Simulation summary

r²SCAN run on NiAl7(110) surface in Fm-3m, No. 225, without spin polarization finished: surface energy γ = 1.0 J/m²
r²SCAN+U run on Ba2MgCrO6 in Fm-3m, No. 225 finished: V/N = 12 Å³/atom
r²SCAN run on TmNiC2 in Amm2 (remark: 4f moments left out) finished: magnetic moment = 0.0 μB per atom
HSE run on SnSe2 in R-3m, No. 166 finished: calculated smallest direct band-gap energy E_g,dir = 1.25 eV, calculated SOC-corrected band gap = 0.96 eV [measured: SnSe2 (1T layered hexagonal (trigonal), P-3m1): band gap 1.0 eV (optical absorption); SnSe2 (CdI2 type, P-3m1): smallest direct gap 1.62 eV (single crystal, 300 K, forbidden direct transitions, optical absorption edge)]
r²SCAN+rVV10 run on Ca2IrAs in Cmcm finished: magnetic moment = 0.0 μB per atom
DD-r²SCANH with spin-orbit coupling run on TiWO5 in C2/m finished: calculated band gap = 3.6 eV
r²SCAN run on ScCo2Al(110) surface in Fm-3m, No. 225 finished: surface energy γ = 1.9 J/m²
r²SCAN+rVV10 run on La3SbTe3(211) surface in P2_13, No. 198 (remark: may be polar) finished: surface energy γ = 0.9 J/m²